1. In₃Ag₅O₄ (space group Pm), at 4 GPa: GGA-PBEsol volume per atom 15.7 Å3/atom
2. CdGaS₂Cl (space group P2/m): DFT-LDA volume per atom 21.8 Å3/atom
3. Hf2MoN3 (space group P-3m1), +2.4% biaxial strain in the (0001) plane: PET-OMAD-S (machine-learned potential) volume per atom 11.2 Å3/atom
4. Pt₂Cu₃ (space group P3̄m1): SevenNet-0 (machine-learned potential) volume per atom 15.5 Å3/atom
5. ordered Sn₀.₂₅Ge₀.₁₂₅Si₀.₆₂₅ (space group R3m): GGA-PBEsol volume per atom 23.7 Å3/atom
6. Hf₃Al₃C₅ (space group P6₃/mmc), (0001) plane strained biaxially by +0.5%: GGA-PBE volume per atom 12.1 Å3/atom
7. AgCu (space group P4/mmm), uniaxial strain ∥ [001]: +3%: PET-OMAD-S (machine-learned potential) volume per atom 14.1 Å3/atom
8. ordered Zr₀.₅Ti₀.₅N (space group P4/mmm), (110) plane strained biaxially by -0.5%: GGA-PBE volume per atom 10.9 Å3/atom
9. Si₇C (space group Amm2): PET-OMat-S (machine-learned potential) volume per atom 17.6 Å3/atom
10. β-disodium disulfide (space group P6₃/mmc), uniaxial strain ∥ [0001]: +0.5%: CHGNet 0.3.0 (machine-learned potential) volume per atom 23.2 Å3/atom; vs measured: unstrained NaS (R-3m): volume 26.23 Å³/atom (diffraction)
11. Cu₂CoSnSe₄ (copper cobalt tin selenide) (space group Fmm2): PET-OMat-S (machine-learned potential) volume per atom 23.2 Å3/atom; vs measured: Cu2CoSnSe4 (I-42m): volume 22.72 Å³/atom (diffraction)
12. InTiCN (space group P4/mmm): SevenNet-0 (machine-learned potential) (remark: doubtful: it relaxed to a cell whose proportions differ from the given one's by over 8%) volume per atom 11.8 Å3/atom
13. CaMoS₂Cl (space group I4̄m2), uniaxial strain ∥ [100]: +3%: PET-OMAD-S (machine-learned potential) volume per atom 23.7 Å3/atom
14. In₃Al₂GaP₃As₃ (space group Cm), uniaxial strain ∥ [001]: -1%: PET-OMat-S (machine-learned potential) volume per atom 24.8 Å3/atom
15. EuGe2 (space group P6/mmm), +1% biaxial strain in the (0001) plane: DFT-LDA volume per atom 21.6 Å3/atom
16. Sn₃As₄ (space group Fd3̄m): PET-MAD-S 1.6 (machine-learned potential) volume per atom 27.0 Å3/atom